DFT results

crystal	space group	system	theory	remark	theoretical smallest direct gap [eV]	measured
ordered AlP₀.₆As₀.₄	I4̄m2	-	rVV10	-	1.642	-
AlAs (aluminium arsenide)	-	(001) in-plane biaxial strain of -1.5%	GW (G0W0@LDA)	-	2.385	unstrained AlAs (F-43m): smallest direct gap 2.9 eV (300 K)
ordered Cd₀.₂₅Mg₀.₂₅Zn₀.₅Te	Pmm2	-	HSE06@PBE	-	1.865	-
LaYAlScO₆	R3	-	HSE06	-	5.617	-
B1 strontium monoxide	-	-	GW (G0W0@PBEsol)	-	5.123	smallest direct gap 5.79 eV (NaCl structure, 2 K, at X)
In5Al2GaSe8	C2	-	r2SCAN	doubtful: the gap is so narrow that the bands may be crossed or inverted	0.465	-
SnSSe	C2/m	-	LDA	-	0.894	-
AlBN₂	P3m1	applied [11̄00]–[112̄0] shear of +0.75%	GW (G0W0@PBE)	-	6.480	-
Sr₂AlTaO₆ (strontium aluminum tantalate)	P4/mmm	(001) in-plane biaxial strain of +2%	HSE06@PBE	-	3.469	-
ordered WS₁.₅Se₀.₅	Imm2	-	rev-vdW-DF2	-	1.304	-
rock-salt CdS	Fm-3m	-	GW (G0W0@PBE)	-	2.243	CdS (P63mc): band gap 2.42 eV
ordered In₀.₅Ga₀.₂₅Al₀.₂₅P	P4̄m2	(001) in-plane biaxial strain of -0.5%	GW (G0W0@PBE)	-	1.994	-
Hf2ZrS6	-	sheet, +0.75% biaxial strain in its plane	PBE	-	1.335	-
ordered W₀.₇₅Mo₀.₂₅SSe	Pm	uniaxial strain ε = -1.5% along [010]	HSE06@PBE	-	1.615	-
zinc-blende SiGe	F-43m	-	PBE0@PBE	-	3.179	-
4H-carborundum	-	(0001) in-plane biaxial strain of +4.5%	PBEsol	-	2.958	unstrained SiC (cubic, F-43m): smallest direct gap 6.0 eV (300 K)